Ac2NiVO6 (space group C2/m)
functional: r2SCAN+U
calculated band gap: 1.04 eV

YOs2Si2 (space group I4/mmm)
functional: r2SCAN+rVV10
formation energy per atom: -0.77 eV/atom

monoclinic nickel(II) chromite (NiCr2O4) (space group P2/m)
functional: r2SCAN+U
max. atomic moment: 2.48 μB
magnetisation μ0M: 0.33 T
energy advantage of parallel spin alignment over the best alternative arrangement: -26 meV per magnetic atom
experiment: NiCr2O4 (Fddd): ordered moment = 1.83 μB (for Ni, 2 K, neutron powder diffraction); NiCr2O4 (spinel, Fd-3m): saturation moment per atom = 0.0471 μB (4 K)

tetragonal CaAl2Se4 (space group I422)
functional: r2SCAN+rVV10
net spin moment: 0.00 μB/atom